Simulation summary

Crystal  Symmetry  Case  Method  Remark  Formation energy per atom [eV per atom]  observed
Cu2 In1 O4 Sc1  P-3m1, No. 164  -  PBE  -  -1.76  -
As2 In3 Sb1  I-4m2, No. 119  -  r²SCAN  -  -0.32  -
Al2 N1 P1  R-3m, No. 166  -  PET-OMAD-S (machine-learned potential)  -  -0.56  -
As1 Ca2 In2 Sb1  P4mm, No. 99  -  PBE  -  -0.53  -
rutile HfO2  P42/mnm  -  LDA  doubtful: it includes the strain energy of another functional's geometry  -3.81  HfO2 (phase not stated): formation enthalpy -271.5 kcal/mol (298 K)
Zn3HgTe4  P63mc  -  MACE-MPA-0 (machine-learned potential)  -  -0.41  -
GaTe  P63mc  -  PET-OMAD-S (machine-learned potential)  doubtful: it includes the strain energy of another functional's geometry  -0.31  GaTe (C2/m): formation enthalpy -78.8 kJ/mol (298 K, calorimetry)
Ba2ZnGeO5  Pmm2  -  PBE  -  -1.96  -
O10 Ta3 V1  Amm2, No. 38  -  PBE  -  -2.64  -
Ba1 La1 O6 Sn2  R32, No. 155  -  PBE  -  -2.21  -
Mo1 Ni1 Si4  R-3m, No. 166  -  MACE-MPA-0 (machine-learned potential)  doubtful: it relaxed to a cell whose proportions differ from the given one's by over 8%  -0.17  -
CoNi  P4/nmm  -  LDA  doubtful: it includes the strain energy of another functional's geometry  0.01  -
EuGe2-type calcium disilicide  P-3m1, No. 164  -  RPBE  -  -0.33  CaSi2 (6-layer polytype, R-3m): formation enthalpy -113.4 kJ/mol (powder, 298 K, Knudsen effusion mass spectrometry and microbalance)
Ir1 O8 Ti1 W2  Cmm2, No. 35  -  PW91  -  -2.10  -
anatase-type ZrO2  I41/amd  -  r²SCAN  -  -3.76  ZrO2 (monoclinic, P21/c): formation enthalpy -258.1 kcal/mol
Al1 Pt1 W6  Pm-3, No. 200  -  PBEsol  -  -0.07  -
Na1 O6 Y1 Zr2  Amm2, No. 38  initial space group Cm  PBE  -  -3.08  -
Sc2InGaO6  R3  -  LDA  -  -3.02  -
Pb2BiTaO6  Amm2  -  PBE  doubtful: it includes the strain energy of another functional's geometry  -1.66  -
Li2 O6 Sb1 Ta1  R-3, No. 148  -  PBEsol  -  -2.23  -
AgCu7O4  P2/m  -  PBEsol+D3(BJ)  doubtful: it includes the strain energy of another functional's geometry  -0.22  -
O1 Te5 Zn6  P31m, No. 157  -  MACE-MPA-0 (machine-learned potential)  -  -0.61  -
C1 Ge1 Sn1 V1  P3m1, No. 156  -  LDA  -  0.42  -
AuSbO2  P4mm  -  PBE+D3(BJ)  doubtful  -0.43  -